Within r²SCAN, Ir₂BaP₂ (I4/mmm, tetragonal) is found to have a volume per atom of 20.0 Å3/atom. Measurements on it find a volume of 19.58 Å³/atom (diffraction).

Within r²SCAN, V₂HfLi₂O₅ (C2/m, monoclinic) is found to have a D_calc of 6.50 g/cm³, an energy relative to the most stable decomposition products of 46 meV/atom and an atomisation energy per atom of 6.00 eV/atom.

NiFeSi₂ (P2₁, monoclinic) was studied in r²SCAN, where its modulus of elasticity in shear equals 127 GPa and its Young's modulus (Y) equals 315 GPa.

Li2MgHg (F-43m) was studied in r²SCAN, where its D_calc equals 5.43 g/cm³, its atomisation energy per atom equals 1.63 eV/atom and its density of states at the Fermi energy equals 0.33 per eV per atom.

Within HSE06, TaIrSn (F-43m) is found to have a total magnetic moment per atom of 0.00 Bohr magnetons per atom.

Within HSE06, ScLu₂RbO₅ (R3m, rhombohedral) is found to have a calculated E_g of 4.44 eV.

Pt₂Yb₅ (C2/c, monoclinic) was studied in r²SCAN, where its D_calc equals 11.14 g/cm³, its energy relative to the most stable decomposition products equals -15 meV/atom, its atomisation energy per atom equals 3.96 eV/atom and its density of states at the Fermi energy equals 0.87 per eV per atom.

Within r²SCAN, Pt₂LaSi₂ (P4/nmm, tetragonal) is found to have a total magnetic moment per atom of 0.00 Bohr magnetons per atom.

TiRh (Cmmm) was studied in r²SCAN, where its total magnetic moment per atom equals 0.00 Bohr magnetons per atom.

Nb₆Ti₂HfP (Cmcm, orthorhombic) was studied in r²SCAN, where its volume per atom equals 17.5 Å3/atom.

Within r²SCAN, NiCoMg (Amm2, orthorhombic) is found to have a maximum local magnetic moment of 1.86 μB, a saturation magnetisation μ_0M_s of 0.59 T, a spin polarization ratio at the Fermi energy (absolute value) of 42 % and an E(lowest non-FM order) − E(FM) of 20 meV per magnetic atom.

Within r2SCAN+D4, P2O2NH7 (P1) is found to have a volume per atom of 10.6 Å3/atom.

In₂Cu₂SiS₆ (Cc, monoclinic) was studied in HSE06, where its volume per atom equals 21.2 Å3/atom.

VLaOS₂ (Pnma, orthorhombic) was studied in r²SCAN (remark: the magnetic order is undecided), where its total magnetic moment per atom equals 0.40 Bohr magnetons per atom.

Within r2SCAN+U, NaFeF4 (Fdd2) is found to have a volume per atom of 12.4 Å3/atom. Measurements on NaFeF4 (P21/c) find a volume of 12.99 Å³/atom (diffraction).

NaNO3 (P-1) was studied in r²SCAN, where its modulus of elasticity in shear equals 6 GPa and its Young's modulus (Y) equals 17 GPa. When NaNO3 (nitratine, R-3c) is measured, the shear modulus is 12 GPa (single crystal, 298 K, isotropic average).